First-principles data

1. Al8P3As5 in R3m, -1% biaxial strain in the (0001) plane: PBEsol a 3.921 Å, cell length c 78.05 Å, density 3.276 g/cc, mean NN distance 2.400 Å, shortest As–neighbor distance in the first coordination shell 2.425 Å, d_max from As to its first coordination shell 2.456 Å
2. ordered CoSn0.5Si0.5 in Imm2, #44, under biaxial strain of -2% in the (100) plane: PBE a 5.167 Å, unit-cell parameter b 7.810 Å, cell length c 8.628 Å, density 7.572 g/cc, mean NN distance 2.392 Å, shortest Sn–neighbor distance in the first coordination shell 2.476 Å
3. Au3KS2 in C2/m, #12, uniaxial strain ∥ [001]: +2.25%: r²SCAN a 17.85 Å, unit-cell parameter b 4.414 Å, cell length c 8.915 Å, density 7.293 g/cc, mean NN distance 2.473 Å, shortest S–neighbor distance in the first coordination shell 2.307 Å
4. pyroxene VNaGe2O6: PBE+U a 10.18 Å, unit-cell parameter b 8.952 Å, cell length c 5.592 Å, conventional unit-cell parameter β 106.5 deg; vs measured: a = 9.96, b = 8.853, c = 5.486 Å (295 K, on the paper's own axes)
5. CdSiN2 in R3m, at 8 GPa: PBE a 3.101 Å, cell length c 17.14 Å, density 5.880 g/cc, mean NN distance 1.824 Å, shortest N–neighbor distance in the first coordination shell 1.621 Å, d_max from N to its first coordination shell 1.901 Å
6. TaNbAsP in Cm, +1.5% uniaxial strain along [010]: PBEsol a 11.89 Å, unit-cell parameter b 3.413 Å, cell length c 10.10 Å, density 9.619 g/cc, mean NN distance 2.540 Å, shortest Ta–neighbor distance in the first coordination shell 2.499 Å
7. Nb2O5 (niobium pentoxide) in I4/mmm, #139: PBE a 5.253 Å, cell length c 9.619 Å, density 3.326 g/cc, mean NN distance 1.911 Å; vs measured: Nb2O5 (phase not stated): density = 4.55 g/cm³
8. Mg8S7Se in P3m1, +0.5% uniaxial strain along [1-100]: PBE a 4.069 Å, cell length c 26.37 Å, density 2.194 g/cc, mean NN distance 2.471 Å, shortest Mg–neighbor distance in the first coordination shell 2.461 Å, d_max from Mg to its first coordination shell 2.595 Å
9. SnAu3Pd in P3m1, #156: r²SCAN a 4.483 Å, cell length c 5.650 Å, density 13.78 g/cc, mean NN distance 2.736 Å, shortest Sn–neighbor distance in the first coordination shell 2.760 Å, d_max from Sn to its first coordination shell 3.267 Å
10. ZrWTe8 in P422, +3.6% biaxial strain in the (001) plane: PBEsol a 6.695 Å, cell length c 6.762 Å, density 7.101 g/cc, mean NN distance 2.847 Å, shortest W–neighbor distance in the first coordination shell 2.836 Å, d_max from W to its first coordination shell 2.836 Å
11. ordered In0.75Ga0.25Te0.5Se0.5 in C2, #5, uniaxial strain ∥ [001]: -0.8%: r²SCAN a 10.84 Å, unit-cell parameter b 8.589 Å, cell length c 6.677 Å, density 5.616 g/cc, mean NN distance 2.709 Å, shortest In–neighbor distance in the first coordination shell 2.614 Å
12. ordered SnGe1.5Si0.5N4 in C2/m, #12, uniaxial strain ∥ [100]: -0.8%: PBEsol a 10.21 Å, unit-cell parameter b 6.012 Å, cell length c 5.954 Å, density 6.601 g/cc, mean NN distance 1.943 Å, shortest Si–neighbor distance in the first coordination shell 1.921 Å